Calculated properties

## Ag3 La2 Pt4 Zn1 [C222], under biaxial strain of +1% in the (100) plane
rev-vdW-DF2 results
density of states within about 0.2 eV of the Fermi level: 0.368 states/eV per atom

## LaHg3Al [I4mm]
WC results
density of states within about 0.2 eV of the Fermi level: 0.424 states/eV per atom

## ordered HfTa0.5Nb0.5C2 [P2/m]
optB86b-vdW results
density of states within about 0.2 eV of the Fermi level: 0.312 states/eV per atom

## Ni1 Sn2 Y1 Zn1 [I-4m2]
r2SCAN+rVV10 results
density of states within about 0.2 eV of the Fermi level: 0.232 states/eV per atom

## Sr2ZnGa3Al4 [P-4m2]
vdW-DF3-opt1 results
density of states within about 0.2 eV of the Fermi level: 0.200 states/eV per atom

## ZrTiB4 [Immm]
PBEsol results
density of states within about 0.2 eV of the Fermi level: 0.117 states/eV per atom
Drude plasma energy (mean over directions): 4.008 eV
resistivity times mean free path, ρλ (mean over directions): 22.62 10⁻¹⁶ Ω m²

## gold (Au), -1.5% uniaxial strain parallel to [001]
r²SCAN results
density of states within about 0.2 eV of the Fermi level: 0.270 states/eV per atom
mean Fermi velocity: 14.28 10⁵ m/s
Drude plasma energy (mean over directions): 9.132 eV
Drude plasma energy (in the basal plane): 9.144 eV
Drude plasma energy (along c): 9.109 eV
resistivity times mean free path, ρλ (mean over directions): 8.511 10⁻¹⁶ Ω m²
experiment: unstrained Au (Fm-3m): plasma energy = 9.03 eV, plasma energy = 9 eV, plasma energy = 9.03 eV (Drude fit by eye to infrared optical constants)

## Al2 Au1 Ni1 [R3m]
PBEsol results
density of states within about 0.2 eV of the Fermi level: 0.496 states/eV per atom
mean Fermi velocity: 5.177 10⁵ m/s
shear modulus (Hill average): 38.92 GPa
Young's modulus (Hill average): 106.0 GPa
elastic constant C11: 154.4 GPa
elastic constant C12: 108.3 GPa

## Hf2ZrS4Te2 [P3m1], at 2 GPa
rVV10 results
density of states within about 0.2 eV of the Fermi level: 0.273 states/eV per atom

## Pt3TeSSe4 [P3m1], +1% biaxial strain in the (0001) plane
r2SCAN+D3(BJ) results
density of states within about 0.2 eV of the Fermi level: 0.251 states/eV per atom
energy relative to the unstrained cell: 2.178 meV/atom
mean in-plane stress, positive in tension: 1.603 GPa

## Al1 Mg3 [Fm-3m]
PBEsol+SOC results
density of states within about 0.2 eV of the Fermi level: 0.391 states/eV per atom

## Heusler MgNi2In
PBEsol results
density of states within about 0.2 eV of the Fermi level: 0.589 states/eV per atom
mean Fermi velocity: 5.774 10⁵ m/s
Drude plasma energy (mean over directions): 6.633 eV
resistivity times mean free path, ρλ (mean over directions): 7.469 10⁻¹⁶ Ω m²